Simulation summary

DyThNi3P3O (space group P4/nmm) / r2SCAN, with independent particles / film k at 193 nm 1.52 / film refractive index at 193 nm 2.44
monoclinic Ag2MgGeTe4 (space group Pc, No. 7) / AMSET without the carriers' screening of phonons (r2SCAN's bands fitted to HSE06's, with spin-orbit coupling) / AMSET electron drift mobility at T = 900 K 19 cm2/V·s / thermoelectric power from AMSET for 10¹⁹ electrons/cm³ at 900 K -420 μV K⁻¹ / AMSET electron mobility along the second-best axis at 900 K 20 cm2/V·s / polar optical phonon scattering rate of electrons in the pure crystal at 900 K 102.7 per ps / fraction of electron scattering due to polar phonons in the pure crystal at 900 K 80 % / electrical conductivity at an electron concentration of 10¹⁹ cm⁻³ and 900 K (AMSET) 24 S/cm
monoclinic AgTe7 (space group C2, No. 5) / r2SCAN+rVV10 / E_form 0.00 eV/atom
rock-salt PbTe / HSE06 with spin-orbit coupling where it matters, at 300 K / density of states effective mass of holes calculated with the HSE06 hybrid functional 0.19 mₑ
SiO2 (space group C2/m) / r2SCAN / maximum phonon frequency ω_max at the Gamma point (no NAC) 1231 cm-1 / IR intensity ratio I_max(770–1250 cm⁻¹)/I_total(full spectrum) 22 % / band strength A of the most intense infrared absorption within 770–1250 cm⁻¹ 505 km/mol per formula unit / total IR intensity per unit volume between 770 and 1250 cm⁻¹ 30.13 km/mol per Å³ / strongest IR peak position (770–1250 cm⁻¹) 1074 cm-1; vs lab value: SiO2 (rutile (stishovite), P42/mnm): highest zone-centre phonon 967 cm⁻¹ (Raman scattering)
orthorhombic Ba3GeO4 (space group Pmn2_1, No. 31) / HSE06 / volume per atom 20.5 Å³/atom
BiInS2 (space group R-3m) / optB86b-vdW / volume per atom 25.9 Å³/atom
hexagonal HfCl2 (space group P6_3/mmc, No. 194) / HSE06+D3 / computed smallest direct band-gap energy E_g,dir 2.30 eV / crystallographic density D_x 6.92 g/cc / formation energy ΔE_cp relative to the most competing phases 3 meV atom⁻¹
Li4CuZnSi2 (space group P-4m2) / r2SCAN / width of the transparency window above the lowest plasmon 0.59 eV / width of the hyperbolic energy window 0.00 eV / C* 27 / lightness in CIE L*a*b* colour space 57 / a* -8 / CIELAB b* -25
orthorhombic Ba2Pd2Au (space group Cmce, No. 64) / r2SCAN / E_form -0.66 eV/atom
tetragonal CuBeAuSiTe4 (space group I-4, No. 82), temperature: 600, bands: hse06, carriers: electrons, doping: 19 / r2SCAN's bands fitted to HSE06's (with spin-orbit coupling) / band gap used in the calculation (HSE06 with spin-orbit coupling) 1.17 eV
rhombohedral MgPdO3 (space group R3c, No. 161) / Meep, on r2SCAN with the gap of HSE06 / wire-grid polarizer extinction ratio at 193 nm 6.9 dB / optical transmission through the wire-grid polarizer (WGP) at 193 nm 23 %
trigonal SrMgZnN2 (space group P3, No. 143) / HSE06 / computed smallest direct band-gap energy E_g,dir 2.15 eV
Bi4Te2S (space group R-3m) / optB86b-vdW / net magnetization 0.00 μ_B/atom
CaMg2Bi2 (space group P-3m1), temperature: 300, grain: 50, mass of: Mg, mass: 9.0 / Boltzmann equation in r2SCAN, with Mg's mass set to 9 / coherence fraction κ_C/(κ_P + κ_C) at 300 K from r2SCAN BTE calculations with one element's mass modified 1.30 % / four-phonon contribution to the total scattering rate of heat-carrying phonons at 300 K with one element's mass modified (BTE, r2SCAN) 12.7 % / Λ_50 at 300 K (phonon BTE, r2SCAN, mass of one element changed) 63.0 nm / κ_L along a at 300 K (BTE, r2SCAN, one element's mass modified) 5.25 W/m-K / phonon thermal conductivity along the b axis at T = 300 K from r²SCAN Boltzmann transport calculations with the mass of one atomic species modified 5.25 W/m-K / phonon thermal conductivity in the c direction at 300 K from the BTE with r2SCAN force constants and one element assigned a different mass 5.45 W/m-K
orthorhombic CaInGaO4 (space group Pnma, No. 62), carriers: electrons / HSE06 with spin-orbit coupling where it matters / m_e* 0.30 mₑ